First-principles data

crystal	symmetry	system	measured	method	remark	result
titanium orthosilicate	C2	+2% (001) biaxial strain	-	GGA-PBEsol	-	volume per atom 21 Å³/atom
WMoSSe₃	P3m1	under +1.5% shear between [11̄00] and [112̄0]	-	GFN1-xTB (tight binding)	-	direction-averaged hole mass m_h (harmonic mean) 0.684 m_0; strain energy 0.866 meV/atom; shear stress component 0.980 GPa
ZrSnS4	Cmmm	-	-	GGA-PBEsol	-	volume per atom 23 Å³/atom
hexagonal close-packed aluminum	-	-	-	PW91	doubtful: it includes the strain energy of another functional's geometry	ΔE vs. FCC 33.59 meV/atom
InGaSb₂	Ima2	-	-	GGA-PBEsol	doubtful: it includes the strain energy of another functional's geometry	configurational energy (P4̄m2 ordering taken as zero) 2.824 meV/atom
LiYSeTe	P3m1	-	-	HSE	-	calculated min. direct gap 2.676 eV
GeSi₇	P4̄m2	-1% (001) biaxial strain	-	PET-MAD-S 1.6 (machine-learned potential)	-	lowest zone-center optical phonon frequency (negative if imaginary) 108.1 cm⁻¹
B2 cesium chloride	-	-	band gap = 8.2 eV	PBE0@PBE	-	calculated min. direct gap 7.425 eV
zinc-blende SiGe	F-43m	-	-	r²SCAN	-	structural energy difference relative to the Cm form -12.35 meV/atom
Mg₇Ti	Fm3̄m	-	-	MACE-MPA-0 (machine-learned potential)	-	bulk modulus B 42 GPa
Fe₇Mo	Im3̄m	-	-	MACE-MPA-0 (machine-learned potential)	without LO-TO splitting	maximum zone-center phonon frequency (no LO-TO splitting) 256 cm⁻¹
MgHgS2	P-4m2	-3.6% biaxial strain in the (001) plane, other dimensions held	-	GGA-PBE	-	strain energy 25.27 meV/atom; average in-plane normal stress (+ tensile, − compressive) -4.858 GPa
KNa2Cl3	Immm	-	-	GGA-PBEsol	-	unit-cell edge length a 4.084 Å; lattice constant b 5.917 Å; lattice parameter c 12.37 Å; volumetric mass density 2.127 g/cm3; mean NN distance 2.822 Å
Ga₅P₂As₂Sb	Cm	-	-	GLLB-SC	-	calculated min. direct gap 1.065 eV
WMo₃S₆Se₂	Cm	at a pressure of 6 GPa	-	GFN1-xTB (tight binding)	-	calculated min. direct gap 1.488 eV
HgZnSe₂	P3m1	under +4.5% shear between [112̄0] and [11̄00]	-	GGA-PBEsol	-	lowest zone-center optical phonon frequency (negative if imaginary) 28.74 cm⁻¹
AlCu	Pm3̄m	-	AlCu (C2/m): volume = 14.03 Å³/atom (diffraction)	r²SCAN+SOC	-	volume per atom 13 Å³/atom
Li₃Ag₃Sn₂	Pmm2	-	-	GGA-PBE	-	volume per atom 18 Å³/atom
WMoN2	P3m1	+1.5% biaxial strain in the (0001) plane	-	LDA	-	lattice strain perpendicular to the (0001) planes -0.862 %
CoAl₇	P6̄m2	-	-	PET-OMat-S (machine-learned potential)	without LO-TO splitting	maximum zone-center phonon frequency (no LO-TO splitting) 349 cm⁻¹
Li2PBiO6	R3	-	-	PET-OMAD-S+D3(BJ) (machine-learned potential)	without LO-TO splitting	maximum zone-center phonon frequency (no LO-TO splitting) 717 cm⁻¹
MgZnO2	P-4m2	-	-	PET-OMAD-S (machine-learned potential)	-	volume per atom 12 Å³/atom
rock-salt VC	Fm-3m	-	formation enthalpy = -101.7 kJ/mol, or -0.527 eV/atom (NaCl type, 298 K)	LDA	-	E_form -0.5 eV atom⁻¹
ZrHfMo₄N₆	P3̄m1	-	-	SevenNet-0 (machine-learned potential)	-	bulk modulus B 367 GPa